Calculated properties

Crystal	Symmetry	Theory	Average volume per atom [Å3/atom]	lab value
α-gallium(III) fluoride	-	SevenNet-0 (machine-learned potential)	12.5	volume = 11.77 Å³/atom (293 K, diffraction)
Au$_3$RuIr$_4$Ca$_4$	P2/m	r2SCAN	18.8	-
NiOsY$_2$Ge$_4$	Pm	PET-OMat-S (machine-learned potential)	19.0	-
ZnNiBaGe$_2$	F222	PBEsol	19.6	-
barium aluminum oxide	C2	GAM	15.4	BaAl2O4 (P6322): volume = 14.82 Å³/atom (diffraction)
TeSe$_2$	R$\bar{3}$m	LDA	25.9	-
ordered Ga$_{0.2}$Al$_{0.8}$As$_{0.8}$Sb$_{0.2}$	C2	GFN1-xTB (tight binding)	22.9	-
vacancy-ordered double perovskite rubidium hexaiodopalladate(IV)	-	BLYP	47.3	volume = 38.87 Å³/atom (diffraction)
AlW$_6$Nb	C2/m	PBEsol	15.7	-
RuIr$_2$Ti$_4$	P$\bar{1}$	PBEsol	14.5	-
ordered MnAlSi$_{0.25}$Ge$_{0.75}$	I4mm	PET-OMat-S (machine-learned potential)	14.6	-
K$_2$B$_4$BiPO$_{12}$	P$\bar{1}$	r2SCAN	11.9	-
WTiTaZrC$_4$	Cm	r2SCAN	11.1	-
PdIr$_6$Cr	P4/mmm	PBEsol	13.8	-
ordered Cd$_{0.5}$Hg$_{0.5}$Se	Cm	PBEsol	28.5	-
Nb$_9$TaZr	Cm	MACE-MPA-0 (machine-learned potential)	18.7	-
lanthanum iron oxide	R$\bar{3}$c	PBEsol	11.2	LaFeO3 (Pnma): volume = 12.14 Å³/atom (275 K, diffraction)
Cu$_8$Co	Immm	PBEsol	11.2	-
Sc2AsSb	C2/m	MACE-MPA-0 (machine-learned potential)	23.0	-
Pd$_2$Pt$_{12}$MoV	I4/mmm	PBEsol	14.8	-
Ir$_2$Zr$_2$La	I4/mmm	PET-OMAD-S (machine-learned potential)	22.3	-
Ni$_2$Fe$_2$Ir$_3$	Cmcm	PBEsol	12.2	-
Rh4Pt5	I4/mmm	PBEsol	14.3	-
silver indium ditelluride	R3m	PBEsol	33.1	AgInTe2 (I-42d): volume = 33.02 Å³/atom (diffraction)